r2SCAN gives ordered GaAs<sub>0.75</sub>Sb<sub>0.25</sub> in Cm (constrained to the Al<sub>4</sub>As<sub>3</sub>Sb lattice) a mean NN distance of 2.486 Å and a ⟨d⟩ from the Ga site to its 4 NNs of 2.514 Å.
r2SCAN predicts that Y2VP2O2 in P-6m2 (at 2.5 GPa) (remark: doubtful) has a density of states within about 0.2 eV of the Fermi energy of 0.183 states/eV per atom.
PBE gives Gd<sub>3</sub>CSb in Pm-3m (sheared by +6.75% between the [110] and [001] axes) a highest spin magnetic moment among all atomic sites of 6.843 Bohr magnetons, a ΔE vs. the undeformed cell of 14.08 meV/atom and a shearing stress of 2.720 GPa.
HSE06@PBE predicts that corderoite (Hg3S2Cl2) in I213 (at 2 GPa) has a calculated minimum direct energy gap of 3.051 eV. In experiments on Hg3S2Cl2 (I213) at ambient pressure, the optical gap is 3.2 eV.
PBEsol predicts that lanthanum hexaboride (LaB<sub>6</sub>) in Pm-3m has a ΔH<sub>f</sub> of -0.56 eV atom⁻¹. Experimentally, it has a formation enthalpy of -400.4 kJ/mol (298 K, solution calorimetry in Pt).
PBE+U gives TaMnSrO<sub>5</sub> in C2/c a highest spin magnetic moment among all atomic sites of 3.770 Bohr magnetons.
PET-OMat-S (machine-learned potential) gives Zn<sub>2</sub>NiPd in P4/mmm an elastic stiffness c11 of 129.9 GPa, an elastic stiffness c12 of 154.8 GPa, an elastic stiffness c13 of 139.2 GPa, an elastic stiffness c33 of 155.2 GPa and an elastic stiffness c44 of 83.85 GPa.
PBEsol gives TiZrN<sub>2</sub>O in Cm (uniaxial strain ε = +1.6% along [100]) a ΔE vs. the undeformed cell of 1.385 meV/atom and a uniaxial stress (tension positive) of 2.730 GPa.
r2SCAN predicts that TiTaVSi6 in P2 (+3% uniaxial strain along [010]) has a lattice constant a of 4.645 Å, a lattice constant b of 6.673 Å, a c-axis length of 4.670 Å, a theoretical density of 5.921 g/cm3, a mean NN distance of 2.566 Å and a shortest bond length from Ta to its first coordination sphere of 2.636 Å.
PET-OMat-S (machine-learned potential) gives ordered In<sub>0.2</sub>Ga<sub>0.8</sub>As<sub>0.4</sub>Sb<sub>0.6</sub> in R3m a modulus of rigidity (Hill average) of 28.33 GPa, a Young's modulus (Voigt–Reuss–Hill average) of 70.84 GPa, an elastic stiffness c11 of 89.79 GPa, an elastic stiffness c12 of 29.13 GPa, an elastic stiffness c13 of 22.45 GPa and an elastic stiffness c33 of 97.64 GPa.
PET-OMat-S (machine-learned potential) gives wurtzite indium(III) phosphide an average volume per atom of 26.4 A^3/atom. Measurements on InP (F-43m) find a volume of 25.03 Å³/atom (diffraction).
PBE predicts that AlTi<sub>3</sub>Ni<sub>4</sub> in Im-3m has a calculated E<sub>g</sub> of 0.00 eV.
PBE predicts that Al<sub>2</sub>TiLa<sub>3</sub>O<sub>9</sub> in P4/mmm has a net magnetization of 0.05 μ_B/atom.
AM05 predicts that Ru<sub>2</sub>Pb<sub>2</sub>N<sub>3</sub>F<sub>3</sub> in Fmm2 has a density of states within about 0.2 eV of the Fermi energy of 0.236 states/eV per atom.
PBE+D3(BJ) gives TaMo3Se8 in Imm2 (-0.5% biaxial strain in the (010) plane) a lattice constant a of 3.302 Å, a lattice constant b of 25.26 Å, a c-axis length of 5.723 Å, a theoretical density of 7.658 g/cm3, a mean NN distance of 2.537 Å and a shortest bond length from Ta to its first coordination sphere of 2.563 Å.
PBEsol gives Ga<sub>4</sub>In<sub>2</sub>As<sub>5</sub>Sb in P3m1 (uniaxial strain ε = -2% along [11-20]) a calculated E<sub>g</sub> of 0.00 eV.
PBE+D3(BJ) predicts that 2H-tin(IV) sulfide (remark: without LO-TO splitting) has a highest-frequency Γ mode without LO–TO splitting of 334 1/cm. As measured, it has a highest zone-centre phonon of 339 cm⁻¹ (single crystal, room-temperature far-infrared reflectivity).
r2SCAN predicts that rutile titania has a calculated minimum direct energy gap of 2.212 eV. In experiments on TiO2 (P42/mnm), the smallest direct gap is 3.2 eV (rutile).
LDA predicts that quaternary Heusler CrFeCoGa in F-43m (remark: doubtful) has a density of states within about 0.2 eV of the Fermi energy of 1.420 states/eV per atom, a mean magnitude of the group velocity on the Fermi surface of 1.598 10⁵ m/s and a spin polarisation of the electronic states near the Fermi level of -62.94 %.
PBEsol predicts that Ta<sub>3</sub>Zr<sub>2</sub>C<sub>5</sub> in C2/m ((001) in-plane biaxial strain of +2.25%) has a density of states within about 0.2 eV of the Fermi energy of 0.299 states/eV per atom, a ΔE vs. the undeformed cell of 22.64 meV/atom and a mean in-plane stress σ<sub>∥</sub> (positive = tensile) of 13.45 GPa.
PBE predicts that ordered CdSe<sub>0.5</sub>Te<sub>0.5</sub> in R3m has an elastic stiffness c44 of 11.80 GPa, a Hill-averaged Poisson ratio of 0.341, an aggregate compressional wave velocity V<sub>P</sub> of 3.258 km/s, a v<sub>t</sub> (polycrystal) of 1.601 km/s and a Debye temperature derived from elastic moduli of 166.2 K.
r2SCAN gives Si<sub>7</sub>C in P3m1 (uniaxial strain ε = -0.8% along [11-20]) (remark: doubtful: it includes the strain energy of another functional's geometry) a ΔE vs. the undeformed cell of -0.025 meV/atom.
PBEsol gives FeMn in Pm-3m (uniaxial strain ε = +3% along [111]) a net magnetization of 1.54 μ_B/atom.
r2SCAN predicts that MgZnO2 in Pmc21 (+2% uniaxial strain along [100]) has an average volume per atom of 11.9 A^3/atom.
PBEsol gives MoVN<sub>2</sub> in P-3m1 (remark: doubtful: it includes the strain energy of another functional's geometry) a ΔH<sub>f</sub> of -0.92 eV atom⁻¹.
HSE06 predicts that ordered Mg<sub>0.5</sub>Cd<sub>0.25</sub>Zn<sub>0.25</sub>O in P4/mmm ((001) in-plane biaxial strain of -1.5%) has a calculated minimum direct energy gap of 4.000 eV.
PBE gives hafnium germanate (HfGeO<sub>4</sub>) in P-4m2 an electron effective mass m* of 0.26 m₀.
vdW-DF2 predicts that ordered Mg<sub>0.5</sub>Hg<sub>0.5</sub>I<sub>2</sub> in P-4m2 has an electron effective mass m* of 0.35 m₀.
PBE predicts that cubic perovskite PbSnO3 in Pm-3m has a modulus of rigidity (Hill average) of 79.68 GPa, a Young's modulus (Voigt–Reuss–Hill average) of 201.3 GPa, an elastic stiffness c11 of 267.1 GPa, an elastic stiffness c12 of 78.90 GPa and an elastic stiffness c44 of 71.31 GPa.
SCAN gives Ca2CuO3 in Immm (+2.4% shear strain between [001] and [100]) a density of states within about 0.2 eV of the Fermi energy of 0.116 states/eV per atom.
PBEsol gives NbHf<sub>2</sub>TiO<sub>8</sub> in P2 (+1.5% [010] uniaxial strain, lateral dimensions fixed) a mean NN distance of 2.008 Å, a shortest bond length from O to its first coordination sphere of 1.975 Å and a maximum first-shell O–neighbour separation r<sub>max</sub> of 2.101 Å.
r²SCAN+rVV10 predicts that ordered TaWSe<sub>2.5</sub>Te<sub>1.5</sub> in P3m1 (remark: doubtful: the average over energy may be far from the value at the Fermi level itself, and can even change the other way) has a density of states within about 0.4 eV of the Fermi energy of 0.383 states/eV per atom.